{"compound": "Cr3 O8 Sc1 Zn1", "space_group": "No. 186", "method": "PBE+U", "formation energy [eV/atom]": -2.43}
{"compound": "Co", "space_group": "No. 225", "method": "r2SCAN", "elastic constant C12 [GPa]": 173.5, "elastic constant C44 [GPa]": 164.4, "largest spin moment on one atom [μB]": 1.940, "Poisson's ratio (Hill average)": 0.284, "longitudinal speed of sound in a polycrystal [km/s]": 6.232, "transverse speed of sound in a polycrystal [km/s]": 3.421, "measured": "C12 160 GPa (298 K), C44 92 GPa (298 K), Poisson's ratio 0.337 (β (fcc), 298 K); Co (P63/mmc): longitudinal speed of sound 5.88 km/s (293 K); Co (cubic close-packed (fcc), nanocrystalline, Fm-3m): ordered moment 1.8 μB (film, 21.6 nm, for Co, 300 K, SQUID magnetometry); Co (fcc + hcp): transverse speed of sound 2.98 km/s (polycrystal, cast, mixed 33% fcc and 67% hcp)"}
{"compound": "Al2 B2 O7 Pb1", "space_group": "No. 155", "method": "SevenNet-l3i5 (machine-learned potential)", "bulk modulus [GPa]": 95}
{"compound": "N3 Nb2 V1", "space_group": "No. 187", "method": "optB88-vdW", "calculated band gap [eV]": 0.00}
{"compound": "Ta1 Te4 W1", "space_group": "No. 187", "system": "(0001) biaxial strain, ε = -2%", "method": "rev-vdW-DF2", "remark": "doubtful", "energy relative to the unstrained cell [meV/atom]": 10.16}
{"compound": "Si1 V1", "space_group": "No. 225", "method": "PBEsol", "volume [Å³/atom]": 14.1}
{"compound": "Ba2 O6 Sn1 Ti1", "space_group": "No. 25", "system": "(010) biaxial strain, ε = +1%", "method": "PBE", "calculated smallest direct gap [eV]": 2.090}
{"compound": "In8 N5 P3", "space_group": "No. 156", "system": "(0001) biaxial strain, ε = +1.5%", "method": "PBE", "strain normal to the (0001) plane [%]": -1.132}